- Rb2CaMgF6 (Fm-3m), at 3 GPa: HSE06 hybrid DFT calculated minimum direct band gap 9.409 eV
- Ga4TeSeS2 (Cm), +1% biaxial strain in the (100) plane: r2SCAN+D3(BJ) calculated minimum direct band gap 1.120 eV
- cadmium metatitanate (CdTiO$_{3}$) (No. 161), using the MgTiO$_{3}$ cell parameters: SCAN0 calculated minimum direct band gap 5.162 eV [measured: unstrained CdTiO3 (Pnma): band gap 2.8 eV (powder, diffuse reflectance)]
- chalcopyrite MgSiN2 (I-42d): HSE06 hybrid DFT calculated minimum direct band gap 5.004 eV [measured: MgSiN2 (Pna21): smallest direct gap 6.35 eV (film, optical transmittance)]
- BeSe (P42/mnm): N12 calculated minimum direct band gap 3.416 eV [measured: BeSe (zincblende, F-43m): smallest direct gap 5.5 eV (direct gap at zone centre)]
- RbKPtH$_{2}$ (No. 160): HISS calculated minimum direct band gap 3.343 eV
- LiCuGa$_{2}$Se$_{2}$S$_{2}$ (No. 5): GLLB-SC calculated minimum direct band gap 2.725 eV
- CsNaLiTaS4 (I-4): HSE06 hybrid DFT calculated minimum direct band gap 3.585 eV